First-principles data

FeB-type TiSi [Pnma]
functional: r2SCAN+rVV10
electronic density of states near the Fermi level (within about 0.2 eV): 0.271 states/eV per atom

CdZnO2 [P3m1]
functional: B3LYP
calculated largest energy gap near the Fermi level: 1.801 eV
calculated energy gap between occupied and unoccupied states: 1.801 eV

Be2PI [R3m], 2D form, 2-layer
functional: HSE06 hybrid DFT
remark: doubtful
EA: 4.40 eV

RhNiAs [P4/nmm], As(Ni)⁰, 24-atom supercell
functional: DFT (PBEsol)
average displacement of first-nearest-neighbor atoms away from the defect site: 0.049 Å
maximum displacement of a host atom from its unrelaxed position: 0.241 Å

ferroelectric LiTaO3 [R3c]
functional: revTPSS
calculated VBM–CBM gap: 3.77 eV
expt.: band gap 4.7 eV

NaCl-type SnSe (001) surface, 6.0 Å thick film
functional: HSE06 hybrid DFT
IP: 4.57 eV
expt.: SnSe (orthorhombic (GeS-type, Pnma)): ionisation energy 4.92 eV ((100) face, XPS secondary cut-off)

ScInN2 (110) surface [P4/mmm], 6.8 Å thick film
functional: DFT (PBEsol)
surface energy per unit area: 1.06 J/m2

Sn [I4/mmm]
functional: DFT (PBEsol)
polycrystalline shear modulus in the Voigt-Reuss-Hill approximation: 12.96 GPa
VRH Young's modulus: 34.36 GPa
single-crystal elastic constant C11: 45.75 GPa
single-crystal elastic constant C12: 23.25 GPa
single-crystal elastic constant C13: 25.20 GPa
single-crystal elastic constant C33: 59.28 GPa
expt.: Sn (I41/amd): shear modulus 19 GPa (single crystal); Sn (β, I41/amd): Young's modulus 49.9 GPa (293 K)

GeSb2Se2Te2 [R3m]
functional: rSCAN
remark: doubtful: it includes the strain energy of another functional's geometry
ΔHf: -0.12 eV/atom

Cd6SSe5 [R3], Au(Cd) (site 3 of 4), 1 in every 12 substituted
functional: r2SCAN meta-GGA
a: 7.421 Å
c-axis length: 21.13 Å
mean distance between the dopant and its 4 nearest neighbours: 2.585 Å
volume change per atom: -0.893 %

MnSe [P63/mmc]
functional: DFT-LDA
remark: not the ground state
electronic density of states near the Fermi level (within about 0.2 eV): 0.930 states/eV per atom
mean magnitude of the group velocity on the Fermi surface: 3.468 10⁵ m/s
spin polarisation of the electronic states near the Fermi level: -18.58 %
maximum site-projected spin moment: 3.371 μ_B

SrCaScVO6 [I-4]
functional: DFT (PBE)
ΔHf: -2.94 eV/atom

MoSSe [Pm], 2D form, 2-layer
functional: DFT-LDA
calculated VBM–CBM gap: 0.89 eV
expt.: MoSSe (P3m1): band gap 1.96 eV (film, 1 layer, 13 K, scanning tunnelling spectroscopy)

Ge5Si [P63mc], V(Ge)⁰ (site 5 of 5), 48-atom host supercell, Ge-rich regime
functional: MACE-MPA-0 (machine-learned potential)
formation enthalpy: 2.23 eV

Ti2ZrCN2 [I4/mmm]
functional: PET-OMAD-S (machine-learned potential)
polycrystalline shear modulus in the Voigt-Reuss-Hill approximation: 158.4 GPa
VRH Young's modulus: 391.1 GPa
single-crystal elastic constant C11: 441.4 GPa
single-crystal elastic constant C12: 175.0 GPa
single-crystal elastic constant C13: 99.98 GPa
single-crystal elastic constant C33: 582.0 GPa

rock-salt TiN [Fm-3m], (001) surface, 6.4 Å film
functional: revPBE
electronic density of states near the Fermi level (within about 0.2 eV): 0.400 states/eV per atom

cubic Laves phase ScNi2, Ag(Ni), 1 in every 16 substituted
functional: r2SCAN meta-GGA
electronic density of states near the Fermi level (within about 0.4 eV): 0.746 states/eV per atom

IrPtSi2 [P21/m], In(Ir), 1 in every 8 substituted
functional: DFT (PBE)
remark: doubtful: it includes the strain energy of another functional's geometry
substitutional energy: 3.76 eV

Be2AlGa3O8 [Pm]
functional: DFT (PBE)
calculated density: 3.988 g/cm³
average nearest-neighbor distance: 1.738 Å
a: 7.760 Å
b: 3.017 Å
c-axis length: 7.785 Å
conventional unit-cell parameter β: 119.2 deg

Bi2InSbTe6 [Pm], sheet, 1 layer
functional: PBE+D3(BJ)
remark: doubtful
IP: 5.25 eV

MgZn2O3 [Cm], Mg(Zn)⁰ (site 3 of 4), 36-atom supercell
functional: HSE06@PBE
calculated largest energy gap near the Fermi level: 3.374 eV
calculated energy gap between occupied and unoccupied states: 3.374 eV
expt.: MgZn2O3 (alloy, P63mc): band gap 3.99 eV (film, optical transmission)

ZnGeN2 (010) surface [P21/c], 15.9 Å thick film
functional: HSE06@PBE
calculated VBM–CBM gap: 2.93 eV
expt.: bulk ZnGeN2 (Pna21): band gap 3.4 eV (photoluminescence)

Mo [Im-3m], Fe substituting for Mo, 12.5% Fe
functional: DFT (PBE)
a: 3.130 Å
mean distance between the dopant and its 8 nearest neighbours: 2.711 Å
volume change per atom: -3.057 %

B2NP, (11-20) film, about 7 Å thick (on the ordered crystal's own axes), with As for the outermost P
functional: HSE06@PBE
IP: 5.23 eV

PtTl2 [I4/mcm]
functional: r2SCAN meta-GGA
a: 6.944 Å
c-axis length: 5.619 Å
expt.: a = 6.822, c = 5.565 Å (diffraction)

Si2GeN4 [P21/m], (010) surface, 7.5 Å film
functional: HSE06@PBE
IP: 6.70 eV

IrPd2NiSi2 (11-20) surface [P3m1], 4.0 Å thick film
functional: DFT (PBE)
electronic density of states near the Fermi level (within about 0.2 eV): 0.734 states/eV per atom

hexagonal LaBr3
functional: DFT (PBE)
volume: 32.3 A^3/atom
expt.: volume 30.98 Å³/atom (diffraction)

SnGeCSi5 [P1]
functional: r2SCAN meta-GGA
electronic density of states near the Fermi level (within about 0.4 eV): 0.122 states/eV per atom

HfZr2N3 (110) surface [I4/mmm], 4.5 Å thick film
functional: DFT (PBEsol)
surface energy per unit area: 1.68 J/m2

β-MoSi2 (0001) surface [P6222], 10.9 Å thick film
functional: r2SCAN meta-GGA
E_vac − EF: 4.11 eV
expt.: MoSi2 (I4/mmm): work function 4.5 eV (approximate mid-value of reported values)

SiO2 (100) surface [I41/amd], 3.5 Å thick film
functional: DFT (PBEsol)
IP: 8.09 eV
expt.: SiO2 (amorphous): ionisation energy 9.4 eV